Computed values

We ran MACE-MPA-0 (machine-learned potential) on tungsten trioxide [Cmcm, no. 63] (uniaxial ε_[100] = -3%, ε<sub>⊥</sub> = 0) and found that its minimum optical phonon frequency ω<sub>min</sub> at the Γ point (imaginary modes negative) is -94.17 1/cm.
When NaBaGaF<sub>6</sub> [P312, no. 149] is calculated with DFT (PBE) (remark: without LO-TO splitting), the highest phonon wavenumber at q = 0 (without LO–TO splitting) is 496 1/cm.
We ran rev-vdW-DF2 on TlScSe<sub>2</sub> [R-3m, no. 166] and found that its atomic volume is 26.1 A^3/atom.
When awaruite (Ni<sub>3</sub>Fe) (uniaxial ε_[001] = +1%, ε<sub>⊥</sub> = 0) is calculated with DFT (PBE), the net magnetization is 1.18 μB per atom. Experiment gives unstrained Ni3Fe (Pm-3m) a saturation moment per atom of 1.183 μB (magnetic induction).